Calculated properties

According to PBEsol, WMnFeAl in F-43m, no. 216 (+1% (001) biaxial strain) has an electronic density of states near the Fermi level (within about 0.2 eV) of 0.262 states/eV per atom, a Fermi velocity averaged over the Fermi surface of 2.174 10⁵ m/s, a strain-induced change in total energy of 3.811 meV/atom and an average in-plane stress (tensile positive) of 4.933 GPa.

At the PBEsol level, TaCo5 in Cmmm (on the lattice of TaRh5) (remark: without LO-TO splitting) shows a maximum zone-center phonon frequency (no LO-TO splitting) of 172 cm^-1.

At the PET-OMAD-S (machine-learned potential) level, AlBP2 in P3m1, no. 156 (at 6 GPa) shows a mean atomic volume of 14.9 Å^3/atom.

According to r2SCAN+SOC, La3Y3Bi3Te2Se in Cm, no. 8 (at 2 GPa) has an electronic density of states near the Fermi level (within about 0.4 eV) of 0.455 states/eV per atom.

According to SevenNet-l3i5 (machine-learned potential), SnGeSi in P3m1, no. 156 (+2% (0001) biaxial strain) has a strain-induced change in total energy of 6.328 meV/atom and an average in-plane stress (tensile positive) of 1.880 GPa.

At the PBEsol level, Sn5SSe3Te in R3m, no. 160 ([0001] axis strained uniaxially by -1.5%) shows a strain-induced change in total energy of 0.959 meV/atom and an applied uniaxial stress (σ > 0 for tension) of -0.732 GPa.

According to HISS+SOC, Cd2ZnSe3 in P3m1 (on the lattice of Cd2ZnS3) has a calculated VBM–CBM gap of 2.18 eV. Experimentally, unstrained Cd2ZnSe3 (alloy, P63mc) has a band gap of 1.99 eV (295 K, photoluminescence).

According to PBEsol, HfTiNb8 in Cmmm has an electronic density of states near the Fermi level (within about 0.4 eV) of 1.450 states/eV per atom, a frequency of the highest optical mode at Γ in the computed cell of 219.9 cm^-1 and an E_mix (ref. TiNb4 and HfNb4, both Fmmm) of -1.064 meV/atom.

According to r2SCAN, InGaAl2N4 in I-42m (+2.4% biaxial strain in the (001) plane) has a strain-induced change in total energy of 9.444 meV/atom and an average in-plane stress (tensile positive) of 5.298 GPa.

At the PBEsol level, HfPt2Cu in I4/mmm, no. 139 shows a K0 of 223 GPa.

At the PBEsol level, SnSiGe2 in Pmm2, no. 25 ([100] axis strained uniaxially by -0.8%) shows a mean atomic volume of 24.7 Å^3/atom.

According to LDA, MgZrCo in Cmcm, no. 63 (at 9 GPa) has a mean atomic volume of 16.1 Å^3/atom.

At the LDA level, Ta4NiCo in I422, no. 97 shows an electronic density of states near the Fermi level (within about 0.2 eV) of 0.930 states/eV per atom.

At the LDA level, BaMgAsF in P4/nmm, no. 129 shows a mean atomic volume of 21.8 Å^3/atom.

According to r2SCAN, CaMn2Sb2 in P21/m, no. 11 (remark: doubtful: it relaxed to a cell whose proportions differ from the given one's by over 8%) has a mean atomic volume of 24.4 Å^3/atom.

According to PBEsol, Pb3CdSTe3 in R3m, no. 160 has a Debye temperature ΘD from the average sound velocity of 172.2 K.